DFT results

r2SCAN gives Beᵢ in ScNbP (No. 62) a single-atom beryllium binding energy in the host of -2.13 eV, a ΔV_rel(Be_i) of 11.1 Å3 and a change in total magnetic moment of the cell on adding one Be atom of 0.00 μB.
PBEsol gives Y₄MgS₂ (No. 63) a compression modulus of 68 GPa.
HSE06 gives LaZn₂PN₄ (No. 121) a calculated E_g (direct) of 3.76 eV and a calculated fundamental gap including spin–orbit effects of 3.21 eV.
r2SCAN+D4 predicts that GeAs₂Se₄ (0001) (No. 166) has a specific surface energy of 0.14 J/m^2.
r2SCAN gives the (10-11) surface of Mg5Pd2 (P63/mmc) a specific surface energy of 1.01 J/m^2.
r2SCAN+rVV10 predicts that Hf₂NbGe₂ (3 1 0) (No. 127) has a specific surface energy of 2.46 J/m^2.
HSE06+D3 predicts that Au2GeSe2S (Cmc21) has an E_f of -0.03 eV/atom.
r2SCANh gives half-Heusler TiPtSn an atomic volume of 19.6 Å3/atom. Experimentally, it has a volume of 19.48 Å³/atom (diffraction).